Simulation summary

Calculations on tetragonal RaCuN (radium copper nitride) [P4₂/mmc, no. 131] with r2SCAN+rVV10 yield a cell volume per atom of 20.5 Å³/atom. Calculations on Os/Ir/Rh(111), 190 °C, 10000 Pa with our DFT code (PBE) yield a lowest second-layer exchange energy of -0.54 eV, an O + H barrier height of 1.53 eV, an energy barrier for the OH + H reaction of 0.72 eV and a log10 of the cleaning time in s of 2.92. Calculations on a (1 1 0) slab of cubic GaCa₆AsO₂ [Fm-3m, no. 225] (another cut) with r2SCAN yield an E_surf of 1.22 J/m2. Calculations on MnCl2 [P-3m1] with r2SCAN+U yield a cell volume per atom of 24.2 Å³/atom. With r2SCAN+D4, we obtain for ThPBr [R-3m] a volumetric mass density of 6.10 g/cc and a formation energy ΔEcp relative to the most competing phases of 169 meV/atom. Calculations on a (0 0 1) slab of monoclinic Hf₂Bi intermetallic [C2/m, no. 12] with r2SCAN+rVV10 yield an electron work function of 3.77 eV. With r2SCAN, we obtain for tetragonal ZnLa₃O₅Cl [P4/nmm, no. 129] a cell volume per atom of 16.1 Å³/atom. Calculations on GaN: the GaN(10−10) surface with 2 N and 4 H added, structure b2576f with our DFT code (PBEsol) yield an energy relative to the starting structure of -7.32 eV. With r2SCAN+rVV10, we obtain for LuSbO4 [I-4m2] a formation enthalpy of -2.56 eV/atom. Calculations on Sn incorporated into Al₃₀Ga₁₆B₂N₄₈ with HSE (32% exact exchange) yield a formation energy relative to the unstrained binary compounds of 83 meV per cation. With r2SCAN+rVV10, we obtain for a (2 1 1) slab of tetragonal ThPtAlGe₂ (thorium platinum aluminum germanide) [I4mm, no. 107] an E_surf of 1.26 J/m2. With VASP (PBEsol with hybrid band edges), we obtain for Na-doped SnS (10^17 cm⁻³) grown at 300 °C with an anion share of 1 (remark: an upper limit) a log₁₀ of the charge carried by compensating defects in e per cm³ of 12. Calculations on Pt on Ru(0001) at 10000 Pa and 260 °C with RPBE yield a lowest second-layer exchange energy of 0.93 eV, an O + H barrier height of 0.73 eV and an energy barrier for the OH + H reaction of 0.31 eV. With HSE06+D3, we obtain for tetragonal In₂MgTe₂O₁₀ [P4₂/mnm, no. 136] a calculated smallest direct band-gap energy Eg,dir of 2.95 eV, a volumetric mass density of 6.43 g/cc and a formation energy ΔEcp relative to the most competing phases of 29 meV/atom. With rev-vdW-DF2, we obtain for orthorhombic Li₃CuO₂ (lithium copper oxide) [Ibam, no. 72] a calculated Eg of 1.92 eV. Calculations on Si: the Si(001) surface with 1 Ge and 2 Si added, structure fad37c with our DFT code (PBEsol) yield an energy relative to the starting structure of 0.51 eV. Calculations on K2PbF6 [P-3m1] with HSE06 yield a calculated Eg of 5.52 eV. With r2SCAN, we obtain for ThIrGe2 [Immm] a net spin moment of 0.00 μB per atom. Calculations on {Lu12}[Al4Ga4](Al8Ga4)O48:Ce with VASP (LDA) yield a host lattice parameter of 11.841 Å and a luminescence energy of 2.634 eV. Calculations on triclinic CuV₂O₆ (copper vanadium oxide) [P-1, no. 2] with r2SCAN+U yield a volumetric mass density of 3.93 g/cc and a formation energy ΔEcp relative to the most competing phases of -12 meV/atom. With r2SCAN, we obtain for tetragonal TiLa₂N₂S₂ [I4/mmm, no. 139] (no spin) a volumetric mass density of 5.62 g/cc and a crystal binding energy relative to isolated atoms of 6.14 eV/atom. Calculations on orthorhombic MgPt₂ intermetallic [Pnma, no. 62] with r2SCAN yield a cell volume per atom of 15.4 Å³/atom. Calculations on Al3Ti (L12) at Ti richness 0.2 with VASP (PBEsol) yield a percentage of {100} facets of 21.4 %, a share of the leading facets of 70.9 %, a Φ_avg of 4.17 eV and an average surface stress τ_avg of 2.15 N/m. With r2SCAN, against HSE06's band edges, we obtain for a N-on-O substitution in rhombohedral Rb₂Sn₂O₃ (rubidium tin oxide) [R-3m, no. 166] an acceptor charge transition level referenced to the VBM of 0.65 eV and a trap depth of the deepest defect level, relative to the nearest band edge of 0.65 eV. Calculations on monoclinic TlBiCl₆ (thallium bismuth chloride) [C2/m, no. 12] with DD-RSH-CAM with spin-orbit coupling yield a calculated DD-RSH-CAM Eg(min. direct) − Eg(fundamental) of 0.46 eV. Calculations on a (0 1 0) slab of orthorhombic Ba₂MgSn₂ intermetallic [Cmcm, no. 63] with r2SCAN yield an E_surf of 0.29 J/m2. Calculations on monoclinic TlAsSe₂ [P2₁, no. 4] with r2SCAN yield a formation enthalpy of -0.26 eV/atom. Calculations on monoclinic RhSr₂SbO₆ [P2₁/c, no. 14] with r2SCAN+rVV10 yield a calculated Eg of 0.85 eV. With PBE, we obtain for half-Heusler AgMgAs a cell volume per atom of 21.2 Å³/atom. Experimentally, it has a volume of 20.25 Å³/atom (diffraction). With PET-MAD, on a structure that it relaxed and DFT didn't, we obtain for a (10-10) slab of hexagonal GdPtPb intermetallic [P-62m, no. 189] a carbon adatom adsorption energy Ead predicted by an ML potential on its own relaxed structure of 2.89 eV, a MLIP adsorption energy of CH₃ (MLIP-relaxed structure) of -0.15 eV and a ΔE_ads(C) − ΔE_ads(CH₃) (MLIP energies, MLIP-relaxed geometry) of 3.05 eV. Calculations on cubic Laves phase SrPd2 [Fd-3m] with r2SCAN yield a shear modulus of 35 GPa and a Young's modulus E of 93 GPa. Calculations on interstitial H in hexagonal Sm₂O₃ [P-3m1, no. 164] with r2SCAN (remark: 4f moments left out) yield a H binding energy (one added atom) of -2.25 eV, a lattice volume expansion due to a single hydrogen interstitial of 9.5 Å³ and a change in total magnetic moment of the cell on adding one H atom of 1 Bohr magnetons.